DFT results

GGA-PBE run on HfNbO4 [R-3m] finished: volume = 10.8 A^3/atom
GGA-PBEsol run on In2N4ScY [P3m1] finished: theoretical density = 5.609 g/cc, average nearest-neighbor distance = 2.140 angstrom, lattice parameter a = 3.645 angstrom, c-axis lattice parameter = 10.79 angstrom, mean Y-site bond distance (CN = 4) = 2.219 angstrom
PET-OMat-S (machine-learned potential) run on CdCrS2 [R3m] finished: incompressibility = 58 GPa
AM05 run on cubic CsLiMoO4 finished: incompressibility = 36 GPa
r²SCAN run on BInSb2 [R3m] finished: density of states N(E) averaged over approximately E_F ± 0.2 eV = 0.139 states/eV per atom
DFT-LDA run on AsGaInP [Pm], (100) plane strained biaxially by +1.5% finished: volume = 24.0 A^3/atom
TPSS run on Cl2Li5PS4 [Amm2], under uniaxial strain of -1.5% in the [010] direction finished: electron band mass = 1.22 m0
GGA-PBEsol run on Na3Sb [P63/mmc], on the lattice of Na3As finished: incompressibility = 38 GPa
GGA-PBEsol run on SnGeO4 [Cmmm], +2% biaxial strain in the (001) plane finished: longest center-to-vertex distance in the Sn coordination polyhedron = 2.125 angstrom, strain perpendicular to the (001) plane = -1.277 %
GGA-PBEsol run on NaNbS2 [P63/mmc], -1.5% biaxial strain in the (10-10) plane (remark: doubtful) finished: electron band mass = 0.58 m0
MACE-MPA-0 (machine-learned potential) run on rhombohedral LaOF [R-3m] finished: volume = 16.1 A^3/atom [lab value: volume = 15.96 Å³/atom (diffraction)]
DFT-LDA run on HfZrO4 [P-4m2] finished: calculated E_g (direct) = 4.227 eV
GGA-PBEsol run on O8Si3Zr [C2], +3% [010]/[100] shear strain finished: average nearest-neighbor distance = 1.650 angstrom, minimum first-shell coordination distance d_min of O = 1.619 angstrom, longest center-to-vertex distance in the O coordination polyhedron = 1.633 angstrom
GGA-PBEsol run on PbSiS4 [I-4], at 3 GPa finished: electron band mass = 0.36 m0
GGA-PBEsol run on Li2NbO6Ta [R3] finished: volume = 11.1 A^3/atom
HSE run on Bi3SbSeTe5 [Cm] finished: calculated bandgap = 0.41 eV